Computed values

formula & symmetry & functional & result & measured \\
\hline
SnNb2O6 (tin niobate) & C2/c & rev-vdW-DF2 & unit-cell edge length a 17.196 Å; unit-cell parameter b 4.902 Å; unit-cell edge length c 5.595 Å; angle β between lattice vectors a and c 91.23 deg & SnNb2O6 (C2/c): a = 17.12 Å (film, 20 nm, X-ray diffraction, on the paper's own axes) \\
orthorhombic perovskite strontium hafnate & Pnma & HSE06 & unit-cell edge length a 5.801 Å; unit-cell parameter b 8.166 Å; unit-cell edge length c 5.764 Å & a = 4.069 Å (perovskite, on the paper's own axes) \\
SiB6 (silicon hexaboride) & Pm-3m & MS2 & unit-cell edge length a 4.111 Å & a = 4.13 Å (diffraction) \\
ilmenite-type sodium bismuthate & - & r2SCAN+D4 & unit-cell edge length a 5.575 Å; unit-cell edge length c 15.762 Å & a = 5.56, c = 16.02 Å (diffraction) \\